Mo2 Ni1 Pt1 [P4/mmm] was studied in DFT-PBEsol (remark: without LO-TO splitting), where its highest zone-center phonon equals 218 cm-1.
Within DFT-r2SCAN, HfTiSn2C4 [P3m1] (-2% biaxial strain in the (11-20) plane) (remark: without LO-TO splitting) is found to have a highest zone-center phonon of 760 cm-1.
Ca4PI5 [C2/m] was studied in DFT-HSE06 (remark: without LO-TO splitting), where its highest zone-center phonon equals 268 cm-1.
Within DFT-PBEsol, Ba2 Cu3 S5 [Cmmm] (biaxial ε∥ = +2%, (001) plane) (remark: without LO-TO splitting) is found to have a highest zone-center phonon of 340 cm-1.
Within PET-MAD-S 1.6+D3(BJ) (machine-learned potential), Li3 Na1 Te2 [P-4m2] (remark: without LO-TO splitting) is found to have a highest zone-center phonon of 360 cm-1.
S7 Te1 Zr4 [R3m] (fixed Sn4S7Te cell) was studied in PET-OMat-S (machine-learned potential) (remark: without LO-TO splitting), where its highest zone-center phonon equals 311 cm-1.
Within PET-OMat-S+D3(BJ) (machine-learned potential), orthorhombic bismuth sulfide (uniaxially strained by -1.6% along [001]) (remark: without LO-TO splitting) is found to have a highest zone-center phonon of 296 cm-1.
Within DFT-r2SCAN, Cs1 F6 Hg1 Li1 [P312] (remark: without LO-TO splitting) is found to have a highest zone-center phonon of 462 cm-1.
FeGaO3 (gallium ferrite) [P63/mmc] was studied in DFT-PBEsol (remark: not the ground state; without LO-TO splitting), where its highest zone-center phonon equals 661 cm-1.
Within MACE-MPA-0 (machine-learned potential), As3 Ga5 In1 P3 [P3m1] (remark: without LO-TO splitting) is found to have a highest zone-center phonon of 347 cm-1.
Within LDA+SOC, 1T-tantalum disulfide (remark: without LO-TO splitting) is found to have a highest zone-center phonon of 378 cm-1. As measured, TaS2 (2H, P63/mmc) has a highest zone-centre phonon of 404 cm⁻¹ (single crystal, 300 K, Raman spectroscopy).
Cu2 S1 Sc2 Se1 Te2 [C2] was studied in DFT-r2SCAN (remark: without LO-TO splitting), where its highest zone-center phonon equals 361 cm-1.